Simulation summary

At the RPBE level, Li2TaNbS6 (space group R3) shows a CBM effective mass of 1.25 m_0.

At the SCAN level, AgAl (space group P6̄m2) (+1.6% (0001) biaxial strain) shows a cell volume per atom of 17 Å3/atom. Measurements on unstrained AgAl (R-3m) find a volume of 17.18 Å³/atom (diffraction).